At the DFT (PBE) level, orthorhombic NaO₄Cl (remark: doubtful: it includes the strain energy of another functional's geometry) shows a formation energy of -0.52 eV per atom. Experimentally, it has a formation enthalpy of -383.3 kJ/mol (298.15 K, evaluated thermochemical table). According to MACE-MPA-0 (machine-learned potential), tetragonal Li₂CeP₂ in P4/nmm has a formation energy of -0.89 eV per atom. At the DFT-LDA level, LiInOTe in Pmm2 shows a formation energy of -1.07 eV per atom. According to DFT (PBEsol), trigonal ScInNP in P3m1 (remark: doubtful: it includes the strain energy of another functional's geometry) has a formation energy of -0.68 eV per atom. According to r2SCAN meta-GGA, orthorhombic TaScO₄ in Cmmm has a formation energy of -3.46 eV per atom. At the DFT (PBEsol) level, RhCuAl2 in C2/m shows a formation energy of -0.45 eV per atom. According to DFT-LDA, WTiN in Pmn21 (remark: doubtful: it includes the strain energy of another functional's geometry) has a formation energy of -1.27 eV per atom. At the DFT (PBEsol) level, orthorhombic Pt₂LaGeSi in Pmm2 shows a formation energy of -1.08 eV per atom. According to DFT (PBE), ZrGeO4 in P-421m has a formation energy of -2.43 eV per atom. According to r2SCAN meta-GGA, tetragonal MoMnBa₂O₆ in I4/mmm (remark: not the ground state) has a formation energy of -2.68 eV per atom. At the optB88-vdW level, hexagonal WSeTe in P6̄m2 shows a formation energy of -0.24 eV per atom. According to DFT (PBE), tetragonal NbTaK₂O₆ in P4/mmm (remark: doubtful: it includes the strain energy of another functional's geometry) has a formation energy of -2.57 eV per atom.